Q: What does HSE06 give for CdMgPtSb (space group F4̄3m, no. 216)?
A: The volume is 19.8 Å³/atom.

Task: estimate the HSE03 result for TaZr₃CN₃ (space group Pmm2, no. 25) (remark: doubtful: the k-mesh, or the interpolation on it, may be too coarse).
Answer: density of states within about 0.2 eV of the Fermi level 0.263 states/eV per atom

Task: estimate the PET-MAD-S 1.6 (machine-learned potential) result for HgZn₄Se₄Te (space group Imm2, no. 44).
Answer: shear modulus (Hill average) 24.95 GPa, Young's modulus (Hill average) 65.03 GPa, Poisson's ratio (Hill average) 0.303, longitudinal speed of sound in a polycrystal 3.838 km/s, transverse speed of sound in a polycrystal 2.040 km/s and elastic Debye temperature 231.8 K

Task: estimate the HSE06 result for Heusler Ni₂MgSb.
Answer: density of states within about 0.2 eV of the Fermi level 0.292 states/eV per atom and mean Fermi velocity 8.921 10⁵ m/s

Q: What does Stillinger-Weber (force field) give for HgCd3S3Se (space group R3m)?
A: The elastic constant C44 is 30.71 GPa, the Poisson's ratio (Hill average) is 0.263, the longitudinal speed of sound in a polycrystal is 4.269 km/s, the transverse speed of sound in a polycrystal is 2.420 km/s and the elastic Debye temperature is 271.8 K.

Q: What does HSE06 give for In2Ga2NAs3 (space group P3m1)?
A: The density of states within about 0.2 eV of the Fermi level is 0.085 states/eV per atom.

Q: What does PBEsol give for Mg₆SnPbNF (space group F4̄3m, no. 216)?
A: The lowest optical phonon at the zone centre (negative if imaginary) is 37.22 cm⁻¹.

Q: What does HSE06 give for Sr₂GeSe₃ (space group P3̄m1, no. 164)?
A: The theoretical band gap is 2.14 eV.

Q: What does HSE06+BSE give for NaC (space group Immm, no. 71)?
A: The binding energy of the lowest direct exciton is 1.565 eV, the energy of the lowest bright exciton is 4.125 eV and the refractive index at 589 nm with excitons is 1.829.

Q: What does r2SCAN give for Zr₆WPt (space group I4/mmm, no. 139) (at 1.5 GPa)?
A: The density of states within about 0.2 eV of the Fermi level is 1.014 states/eV per atom.

Q: What does PET-OMAD-S (machine-learned potential) give for Sc₂AlN₃ (space group P2₁/m, no. 11) (remark: without LO-TO splitting)?
A: The top optical phonon is 707 cm-1.

As measured, MnO2 (rutile, P42/mnm) at ambient pressure has an ordered moment of 2.34 μB (for Mn, neutron scattering).
Task: estimate the HSE06 result for MnO2 (space group Pnnm) (at 4.5 GPa) (remark: doubtful).
Answer: largest spin moment on one atom 2.706 μB

Q: What does MACE-MPA-0 (machine-learned potential) give for MgHf₂O₅ (space group Cmcm, no. 63)?
A: The bulk modulus is 133 GPa.

Task: estimate the r2SCAN result for Ca₂MgPAs (space group Cmc2₁, no. 36) (+2.4% biaxial strain in the (010) plane, other dimensions held).
Answer: mean distance to the nearest neighbour 2.738 Å, shortest distance from Mg to its first shell of neighbours 2.561 Å and longest distance from Mg to its first shell of neighbours 2.758 Å

Task: estimate the PBE0-1/3 result for LiCuIn₂Se₄ (space group I4̄2m, no. 121).
Answer: shear modulus (Hill average) 20.34 GPa, Young's modulus (Hill average) 53.34 GPa, elastic constant C11 65.87 GPa, elastic constant C12 42.98 GPa, elastic constant C13 37.18 GPa and elastic constant C33 59.40 GPa

Task: estimate the EAM (force field) result for Ag₅Cu₃ (space group P4/mmm, no. 123).
Answer: lowest optical phonon at the zone centre (negative if imaginary) 51.25 cm⁻¹

Q: What does r²SCAN+SOC give for LiCaRuGa3 (space group R3m) (-1.5% biaxial strain in the (0001) plane)?
A: The volume is 17.2 Å³/atom.

Q: What does r²SCAN+rVV10 give for PtGeSe₂Te₂ (space group P1̄, no. 2) (remark: doubtful: it relaxed to a cell whose proportions differ from the given one's by over 8%)?
A: The bulk modulus is 35 GPa.

Q: What does PET-OMat-S (machine-learned potential) give for In₂Al₂PSb₃ (space group R3m, no. 160) (-3% biaxial strain in the (0001) plane, other dimensions held)?
A: The energy relative to the unstrained cell is 19.23 meV/atom and the mean in-plane stress, positive in tension is -3.551 GPa.

Task: estimate the PET-OMAD-S (machine-learned potential) result for NbMoSiGe (space group Pmm2, no. 25).
Answer: volume 15.7 Å³/atom

Task: estimate the PET-OMat-S+D3(BJ) (machine-learned potential) result for ordered Al₁.₅Ga₀.₅S₃ (space group P1, no. 1).
Answer: volume 21.0 Å³/atom

Task: estimate the SOGGA11 result for LaLuS2 (space group P4/mmm).
Answer: energy of formation -2.05 eV/atom

Task: estimate the PBEsol result for Rb2Be2Br5Cl (space group Cm).
Answer: mean electronic relative permittivity 2.861 and long-wavelength refractive index (mean over directions) 1.692

Task: estimate the PBEsol result for BaAu₂SnSe₄ (space group I222, no. 23).
Answer: bulk modulus 30 GPa